Simulation summary

formula & symmetry & case & measured & theory & volume per atom [Å3/atom] \\
\hline
TiNbCuAl$_{3}$ & R3m & - & - & r²SCAN & 15.0 \\
InAlGa2AsSb3 & Pm & - & - & HSE & 28.9 \\
TaNiSi & F$\bar{4}$3m & at 5 GPa & - & r²SCAN & 14.5 \\
CsCl-type PdCu & - & -0.5% biaxial strain in the (111) plane & unstrained PdCu (Pm-3m): volume = 13.34 Å³/atom (diffraction) & GGA-PBEsol & 12.9 \\
Mo2IrSi3 & P4/mmm & +3% biaxial strain in the (110) plane & - & vdW-DF-cx & 14.1 \\
Cu2PSe4 & I-42m & - & - & GGA-PBEsol & 21.6 \\
LaBi2O4Br & P4/mmm & - & - & r2SCAN+D3(BJ)-ATM & 18.3 \\
tetragonal CsAgCl$_{2}$ & - & - & CsAgCl2 (Cmcm): volume = 29.84 Å³/atom (diffraction) & GGA-PBEsol & 30.0 \\
CaPdBr$_{5}$ & C2/c & - & - & r²SCAN & 30.5 \\
LiRbNa$_{2}$S$_{2}$ & P4mm & - & - & SOGGA11 & 29.9 \\
Rb$_{2}$Zn$_{2}$OS$_{2}$ & C2/m & - & - & HSE & 22.4 \\
ScRhGa5 & P4/mmm & - & - & MS2 & 16.7 \\
SrAu$_{4}$P$_{2}$ & R$\bar{3}$m & - & - & PET-OMat-S (machine-learned potential) & 20.3 \\
Y$_{2}$CuZnBi$_{2}$O$_{2}$ & P$\bar{4}$m2 & - & - & r²SCAN & 19.9 \\
ZrWFe2 & P4/mmm & - & - & EAM (force field) & 14.4 \\
LiSe & P-1 & - & - & GGA-PBEsol & 20.5 \\